CaRu2GeP in Fmm2 / PET-MAD-S 1.6 (machine-learned potential) / maximum zone-centre phonon frequency ω_max of the modelled cell 364.9 cm⁻¹
NaHgBiBr3Cl3 in No. 1 / MACE-MPA-0 (machine-learned potential) / min. optical phonon freq. at Γ (imag. as negative) 21.88 cm⁻¹
YScGe2O7 in No. 5, (001) biaxial strain, ε = -1.6% / PBEsol / min. optical phonon freq. at Γ (imag. as negative) 55.70 cm⁻¹
gamma-GaSe in R3m / LDA (remark: doubtful: it includes the strain energy of another functional's geometry) / ΔE relative to P63/mmc -0.49 meV atom⁻¹
SiS2 in No. 33, (001) biaxial strain, ε = +1.5% / HSE06 / mean atomic volume 23.1 Å³ per atom; vs experimental value: unstrained SiS2 (I-42d): volume 21.34 Å³/atom (diffraction)
Ga3BN3P in No. 156 / r2SCAN / calculated min. direct gap 0.706 eV
In4NAs3 in No. 38, (001) biaxial strain, ε = -1.5% / r2SCAN / d_max from As to its first coordination shell 2.687 angstrom / lattice strain perpendicular to the (001) planes 1.815 %
MgAgZn in P-6m2 / vdW-DF3-opt2 / heat of formation -0.15 eV per atom
Sc3SeS2 in No. 71 / AM05 / mean atomic volume 18.0 Å³ per atom
Ru3Zn in No. 47 / PBEsol (remark: without LO-TO splitting) / maximum zone-center phonon frequency (no LO-TO splitting) 257 cm⁻¹
Bi2SSeTe in P21/m / r2SCAN+D3(BJ) / heat of formation -0.39 eV per atom
HfZr4TiN6 in No. 99 / PBEsol / mean atomic volume 11.4 Å³ per atom
LaRhGa3 in No. 107, lattice fixed to that of LaRhSi3 / r2SCAN / mean nearest-neighbour distance 2.551 angstrom / average Ga-site bond length (first coordination sphere) 2.508 angstrom
SrZnO2 in No. 166 / vdW-DF2 / electron effective mass 0.26 m0
LaAu2ZnGa2 in No. 164 / r2SCAN+D3(BJ) / mean atomic volume 19.7 Å³ per atom
BaMg2SeS2 in No. 71, -1.5% [001] uniaxial strain / HSE06 / calculated bandgap 2.72 eV
BSi2Sb in No. 122 / HSE06 (remark: doubtful: it includes the strain energy of another functional's geometry) / heat of formation 0.12 eV per atom
Cu4Hg2SiGeS8 in Pm / BEEF-vdW / hole eff. mass (directional harmonic avg.) 0.397 m0
V2Ta in No. 164 / PBEsol / ρ_0λ within the basal plane 4.989 10⁻¹⁶ Ω m² / ρ × λ parallel to the c axis 4.342 10⁻¹⁶ Ω m²
CsNaMg2As2 in No. 99 / LDA / bulk modulus B_0 24 GPa
Li4CuNBrCl in Imm2 / HISS / electron effective mass 0.48 m0
VNO in No. 14 / MS0 / calculated bandgap 0.84 eV
TiCuAl2 in No. 123, lattice fixed to that of ScCuAl2 / r2SCAN / mean nearest-neighbour distance 2.826 angstrom / avg. NN distance at the Ti site (12 neighbors) 2.836 angstrom
LiPbSeI in No. 160 / PBEsol / elastic tensor component C13 20.71 GPa / elastic tensor component C33 48.07 GPa / elastic tensor component C44 17.33 GPa / polycrystalline Poisson's ratio ν (Hill average) 0.283 / polycrystalline P-wave velocity 2.837 km/s / polycrystalline transverse sound velocity 1.559 km/s